Simulation summary

Calculations on ZnAgSrSi2 in I-4m2, #119 with r²SCAN yield a lattice constant a of 4.318 Å and a lattice constant c of 10.49 Å.
With GGA-PBEsol, we obtain for a (111) thin film of SnCu3 (around 9 Å in thickness) a lattice constant a of 5.390 Å, a mean distance to the nearest neighbour of 2.600 Å and a height between the outermost atoms of 7.168 Å.
With r²SCAN, we obtain for iron replacing lithium in ferroelectric NbLiO3 in R3c, #161 (sublattice concentration 1/8) a lattice constant a of 5.149 Å, a lattice constant c of 13.90 Å, a mean distance from the doped site to its 6 nearest neighbours of 2.107 Å and a change in volume per atom of 0.586 %.
With r²SCAN, we obtain for Zr6HfSc in Amm2, #38 a lattice constant a of 5.124 Å, a lattice constant b of 6.501 Å and a lattice constant c of 11.24 Å.
Calculations on Ni substituting for Cu in CaRhCu4 in F-43m (1 in 16) with r²SCAN yield a lattice constant a of 6.954 Å, a mean distance from the doped site to its 6 nearest neighbours of 2.446 Å and a change in volume per atom of -0.445 %.
With r²SCAN, we obtain for lead replacing gallium in Ga3Cu2La in P6/mmm, #191 (sublattice concentration 1/18) a lattice constant a of 5.441 Å, a lattice constant c of 4.103 Å, a mean distance from the doped site to its 8 nearest neighbours of 2.843 Å and a change in volume per atom of 2.277 %.
With r²SCAN, we obtain for ordered In0.75Al0.25Sb in R3m, #160 a lattice constant a of 4.571 Å and a lattice constant c of 89.51 Å.
Measurements on Rb2PdI6 (Fm-3m) find a = 11.185 Å (diffraction). With r²SCAN, we obtain for Rb2PdI6 in Fm-3m a lattice constant a of 11.33 Å, a density of 4.750 g/cm³, a mean distance to the nearest neighbour of 2.995 Å and a shortest distance between two atoms of 2.706 Å.
With r²SCAN, we obtain for Ni2CsF6 in I41/amd, #141 a lattice constant a of 7.152 Å and a lattice constant c of 10.11 Å.
Calculations on Ge substituting for Sb in Sr4PSbI2 in P2/m (1 in 4) with r²SCAN yield a lattice constant a of 8.143 Å, a lattice constant b of 4.622 Å, a lattice constant c of 8.350 Å, a mean distance from the doped site to its 6 nearest neighbours of 3.129 Å and a change in volume per atom of -1.000 %.
Calculations on Y2NiGe6 in Amm2 with r²SCAN yield a lattice constant a of 4.043 Å, a lattice constant b of 3.982 Å, a lattice constant c of 21.38 Å, a density of 6.484 g/cm³, a mean distance to the nearest neighbour of 2.527 Å and a shortest distance between two atoms of 2.289 Å.
When PdCu (Pm-3m) is measured, a = 2.99 Å (CsCl type). Calculations on B2 PdCu in Pm-3m with GGA-PBEsol yield a lattice constant a of 2.962 Å.
Calculations on boron replacing carbon (next to 3 Si and 1 Ti) in Ti2NbSiC4 in P3m1, #156 (sublattice concentration 1/16) with r²SCAN yield a lattice constant a of 3.305 Å, a lattice constant c of 10.83 Å, a mean distance from the doped site to its 4 nearest neighbours of 2.046 Å and a change in volume per atom of 1.282 %.
Calculations on substitutional cobalt (11-fold site) in omega-phase Ti (sublattice concentration 1/36) with r²SCAN yield a lattice constant a of 4.543 Å, a lattice constant c of 2.824 Å, a mean distance from the doped site to its 11 nearest neighbours of 2.844 Å and a change in volume per atom of -1.114 %.
Calculations on Sc substituting for Zn in chalcopyrite ZnSnAs2 in I-42d (1 in 8) with r²SCAN yield a lattice constant a of 5.917 Å, a lattice constant c of 11.84 Å, a mean distance from the doped site to its 4 nearest neighbours of 2.620 Å and a change in volume per atom of 2.372 %.
Calculations on Mn substituting for Ru in B20 RuGe in P213 (1 in 16) with r²SCAN yield a lattice constant a of 4.856 Å, a mean distance from the doped site to its 13 nearest neighbours of 2.774 Å and a change in volume per atom of 0.140 %.